{"formula": "CuPt-ordered InAlP2", "sg": "R3m", "xc": "PBE", "lattice parameter a [Å]": 4.049, "lattice parameter c [Å]": 19.88, "density [g/cc]": 3.596, "⟨dNN⟩ [Å]": 2.428, "shortest In nearest-neighbour distance [Å]": 2.527, "longest In bond length in the first coordination shell [Å]": 2.581}
{"formula": "hexagonal diamond Si", "sg": "P63/mmc", "xc": "r²SCAN", "shear modulus (VRH average) [GPa]": 67.94, "Young's modulus E in the Hill approximation [GPa]": 165.2, "single-crystal elastic constant C11 [GPa]": 198.9, "single-crystal elastic constant C12 [GPa]": 52.99, "single-crystal elastic constant C13 [GPa]": 35.44, "experiment": "Si (Fd-3m): shear modulus = 64 GPa (300 K), Young's modulus = 162 GPa"}
{"formula": "rhombohedral ordered Ge₁.₅Si₁.₅N₄", "sg": "R3", "case": "biaxially strained by -2.4% in the (10-10) plane, cell otherwise fixed", "xc": "PBEsol", "computed Eg (direct) [eV]": 3.551}
{"formula": "W₃S₄Se₂", "case": "freestanding sheet", "xc": "LDA", "remark": "doubtful", "valence band maximum below the vacuum level [eV]": 5.45}
{"formula": "Cs2Ag2Br3Cl3", "sg": "Fmm2", "xc": "PET-OMAD-S (machine-learned potential)", "formation energy per atom [eV per atom]": -1.10}
{"formula": "trigonal Mg₄As₂S", "sg": "P3m1", "case": "P3m1 ordered phase, 25% dissimilar pairs", "xc": "PW91", "average volume per atom [Å³/atom]": 27.8}
{"formula": "Al2InN3", "sg": "Immm", "xc": "PBE", "density [g/cc]": 5.786, "⟨dNN⟩ [Å]": 2.059, "lattice parameter a [Å]": 3.018, "lattice parameter b [Å]": 4.370, "lattice parameter c [Å]": 9.174, "average distance from the Al site to its 6 nearest neighbors [Å]": 2.121}
{"formula": "delta-WN", "case": "biaxially strained by -1.5% in the (11-20) plane, cell otherwise fixed", "xc": "PBEsol", "⟨dNN⟩ [Å]": 2.156, "shortest W nearest-neighbour distance [Å]": 2.156, "longest W bond length in the first coordination shell [Å]": 2.164}
{"formula": "rhombohedral ordered GaSe₀.₅S₀.₅", "sg": "R3m", "xc": "GW (G0W0 from PBE)", "computed band gap [eV]": 2.11}
{"formula": "rock-salt TiN", "sg": "Fm-3m", "xc": "PBE", "average volume per atom [Å³/atom]": 9.6, "experiment": "volume = 9.49 Å³/atom (diffraction)"}
{"formula": "monoclinic Ta₂W₃Ge₅Si₅", "sg": "Cm", "case": "[010] axis strained uniaxially by -2.4%", "xc": "PBEsol", "longest Ta bond length in the first coordination shell [Å]": 2.747, "average transverse strain [%]": 0.329}
{"formula": "1T-PtSe₂", "case": "-2% (0001) biaxial strain", "xc": "vdW-DF-cx", "average volume per atom [Å³/atom]": 19.9, "experiment": "unstrained PtSe2 (P-3m1): volume = 20.18 Å³/atom (diffraction)"}
{"formula": "tetragonal Cs₂SnCdI₆", "sg": "P4/m", "case": "-0.75% (100) biaxial strain", "xc": "PBE", "lattice parameter c [Å]": 6.305, "density [g/cc]": 4.556, "⟨dNN⟩ [Å]": 3.234, "shortest Sn nearest-neighbour distance [Å]": 3.153, "longest Sn bond length in the first coordination shell [Å]": 3.165, "strain perpendicular to the (100) plane [%]": 0.844}
{"formula": "orthorhombic Ta₂O₅", "sg": "Pmm2", "xc": "r²SCAN", "hole eff. mass (directional harmonic avg.) [m_e]": 1.810}
{"formula": "BiAlO3", "sg": "R-3c", "case": "at 2 GPa", "xc": "PBEsol", "average volume per atom [Å³/atom]": 10.6}
{"formula": "monoclinic ZnSiO₃", "sg": "C2/m", "case": "[010] axis strained uniaxially by +1%", "xc": "PET-MAD-S 1.6+D3(BJ) (machine-learned potential)", "softest optical mode frequency at q = 0 (negative if unstable) [cm-1]": 110.4}
{"formula": "bcc Ta", "xc": "LDA", "lattice parameter a [Å]": 3.252, "density [g/cc]": 17.47, "⟨dNN⟩ [Å]": 2.816, "experiment": "a = 3.303 Å (body-centered cubic, 293 K), density = 16600 kg/m³ (at STP)"}
{"formula": "cubic ordered SrZr₀.₅Ti₀.₅O₃", "sg": "Fm-3m", "xc": "PBEsol", "average volume per atom [Å³/atom]": 12.9}
{"formula": "tetragonal ordered NaMg₀.₅Zn₀.₅As", "sg": "P-4m2", "xc": "GW (G0W0 from LDA)", "computed Eg (direct) [eV]": 1.026}
{"formula": "monoclinic ordered SnS₀.₃₇₅Se₀.₃₇₅Te₀.₂₅", "sg": "Pm", "case": "under uniaxial strain of +3% in the [100] direction, other dimensions fixed", "xc": "optB88-vdW", "E_strain [meV per atom]": 2.285, "longitudinal stress in uniaxial tension (+) or compression (−) [GPa]": 0.755}
{"formula": "cubic CuCl", "sg": "F-43m", "case": "at the lattice parameters of CuBr", "xc": "GW (G0W0 from PBEsol)", "computed Eg (direct) [eV]": 1.220, "experiment": "unstrained CuCl (F-43m): band gap = 3.4 eV (0 K)"}
{"formula": "hexagonal ordered K₀.₅Li₀.₅Te", "sg": "P6₃/mmc", "xc": "r²SCAN", "computed band gap [eV]": 0.33}
{"formula": "rhombohedral Al₈BC₅", "sg": "R-3m", "case": "[0001] axis strained uniaxially by +1.6%", "xc": "vdW-DF-C09", "remark": "doubtful", "density of states N(E) averaged over approximately EF ± 0.4 eV [states/eV per atom]": 0.150}
{"formula": "monoclinic VPtS₄", "sg": "P2/m", "case": "external pressure of 6 GPa", "xc": "PBEsol", "density of states N(E) averaged over approximately EF ± 0.2 eV [states/eV per atom]": 0.428, "electron spin polarization in an energy window around EF [%]": 68.86, "largest atomic spin magnetic moment [μ_B]": 1.087}
{"formula": "tetragonal ordered Hf₀.₅Zr₀.₅SiO₄", "sg": "I-4m2", "case": "[100] axis strained uniaxially by +1.2%", "xc": "PBE", "remark": "doubtful", "electron band mass [m_e]": 2.20}
{"formula": "hexagonal Nb₃AlC₂", "sg": "P6₃/mmc", "xc": "PBE", "average volume per atom [Å³/atom]": 13.5}
{"formula": "γ-Cu₃Sn", "sg": "Fm-3m", "xc": "PBEsol", "density of states N(E) averaged over approximately EF ± 0.2 eV [states/eV per atom]": 0.207, "average vF [10⁵ m/s]": 12.66}
{"formula": "triclinic Fe₄GeO₈", "sg": "P-1", "xc": "r²SCAN", "largest atomic spin magnetic moment [μ_B]": 4.100}
{"formula": "tetragonal BaSrIrO₄", "sg": "I4mm", "case": "[100] axis strained uniaxially by -3%", "xc": "PBE", "lattice parameter c [Å]": 13.25, "density [g/cc]": 7.610, "⟨dNN⟩ [Å]": 2.184, "shortest Ba nearest-neighbour distance [Å]": 2.582, "longest Ba bond length in the first coordination shell [Å]": 2.958, "average transverse strain [%]": 1.311}
{"formula": "rhombohedral TiWCN", "sg": "R3m", "xc": "WC", "remark": "doubtful: it includes the strain energy of another functional's geometry", "formation energy per atom [eV per atom]": -0.92}
{"formula": "hexagonal K₃Cl₂I", "sg": "P-6m2", "case": "external pressure of 8 GPa", "xc": "PBE", "computed band gap [eV]": 3.51}
{"formula": "Pb3HfZrTiO9", "sg": "P3m1", "case": "-1% biaxial strain in the (0001) plane", "xc": "PBEsol", "electron band mass [m_e]": 1.23}